Simulation summary

antifluorite lithium sulphide
functional: MS2
calculated direct band gap: 5.14 eV

KAg2SbS4 in I-42m
functional: BEEF-vdW
V/N: 27.0 Å^3/atom
experimental value: volume 25.01 Å³/atom (diffraction)